{"compound": "PaU2B3N3", "space_group": "Cmcm", "method": "r2SCAN meta-GGA", "magnetic moment per atom [μB per atom]": 0.00}
{"compound": "KCuSc2S4 (potassium copper scandium sulfide)", "space_group": "Cmcm", "method": "r2SCAN meta-GGA", "cell volume per atom [A^3/atom]": 20.2}
{"compound": "MnFe3B4 (manganese iron boride)", "space_group": "Pm", "method": "DFT (PBE)", "cell volume per atom [A^3/atom]": 8.1}
{"compound": "ZnNiMn3O8 (zinc nickel manganese oxide)", "space_group": "P1", "method": "DFT (PBE)", "cell volume per atom [A^3/atom]": 10.1}
{"compound": "TlPtF3 (thallium platinum fluoride)", "space_group": "Pm-3m", "method": "r2SCAN meta-GGA", "volumetric mass density [g/cc]": 9.11, "formation energy ΔE_cp relative to the most competing phases [meV/atom]": 316, "cohesive energy (E_coh) [eV/atom]": 3.44}
{"compound": "RbMnSb (rubidium manganese antimonide)", "space_group": "P4/nmm", "method": "r²SCAN+rVV10", "compression modulus [GPa]": 25}
{"compound": "LuCu2ScS4", "space_group": "Pc", "method": "r2SCAN meta-GGA", "cell volume per atom [A^3/atom]": 18.7}
{"compound": "cobalt(II) iodide", "space_group": "C2", "method": "r²SCAN+U", "largest atom-resolved magnetic moment [Bohr magnetons]": 2.59, "net magnetization [T]": 0.00, "FM stabilisation energy against the most favourable competing order [meV per magnetic atom]": -27}
{"compound": "RbS (rubidium sulfide)", "space_group": "Pbam", "method": "r²SCAN+rVV10", "cell volume per atom [A^3/atom]": 28.7, "lab value": "RbS (R-3m): volume = 39.38 Å³/atom (diffraction)"}
{"compound": "YHfSe2F3", "space_group": "Imm2", "method": "r2SCAN meta-GGA", "cell volume per atom [A^3/atom]": 27.1}
{"compound": "sodium molybdate", "space_group": "Fd-3m", "method": "evGW0", "calculated bandgap energy [eV]": 7.73, "lab value": "optical gap = 4.57 eV (absorption edge from [F(R)hv]^2 plot, UV-Vis diffuse reflectance)"}
{"compound": "Ba3P14", "space_group": "C2", "method": "a fit to the RPA's screening (on r²SCAN's bands)", "range-separation parameter of the model dielectric function [Å⁻¹]": 1.21}